First-principles data

Calculations on a free-standing 2D crystal of B2CTe with PET-OMAD-S (machine-learned potential) (remark: doubtful: it includes the strain energy of another functional's geometry) yield a ΔH_f of 0.76 eV per atom. With PBE+D3(BJ), we obtain for a free-standing 2D crystal of platinum ditelluride (PtTe2) (180°-twisted bilayer, Te-on-Te stacking) a bilayer binding energy of 0.271 J/m². Calculations on orthorhombic AgPd [Pmmn, orthorhombic] (superlattice with 2/2 periodicity) with PBE yield a density of 10.82 g/cc, a nearest-neighbor distance averaged over all atoms of 2.804 Å, a lattice parameter a of 2.847 Å, a b-axis length of 4.052 Å, a lattice parameter c of 5.704 Å and a mean interatomic distance between silver and its 12 nearest neighbouring atoms of 2.862 Å. With PBE+D3(BJ), we obtain for a free-standing 2D crystal of C2NbSb (remark: doubtful) an E_vac − E_VBM of 5.81 eV. Calculations on hexagonal InSc2 [P63/mmc, hexagonal] with PBE yield a ΔH_f of -0.39 eV per atom. With PET-OMat-S (machine-learned potential), we obtain for TiGaAl2Sb2As2 [P-4m2] (2 + 2 superlattice) a mean atomic volume of 27.2 Å³/atom. Calculations on CuAu-I-type AsGa2Sb (superlattice with 1/1 periodicity) with PBEsol+D3 yield a computed band gap of 0.00 eV. In experiments on GaAs0.5Sb0.5 (alloy, F-43m), the band gap is 0.81 eV. Calculations on CeLaTa2Se2 [P4mm] with MS2 yield a mean atomic volume of 25.3 Å³/atom. Calculations on tetragonal O8SiSnZr2 [I-4m2, tetragonal] with MACE-MPA-0 (machine-learned potential) yield a mean atomic volume of 12.6 Å³/atom. With PBEsol, we obtain for monoclinic Ge3Ni2Pd2Si [Pm, monoclinic] (superlattice with 1/1 periodicity) an electronic density of states near the Fermi level (within about 0.4 eV) of 0.312 states/eV per atom. Calculations on trigonal As2CoNi [P-3m1, trigonal] with SevenNet-0 (machine-learned potential) yield a ΔH_f of -0.31 eV per atom. With PET-OMat-S (machine-learned potential), we obtain for WN [P63/mmc] a mean atomic volume of 10.3 Å³/atom. When WN (P-6m2) is measured, the volume is 10.23 Å³/atom (diffraction).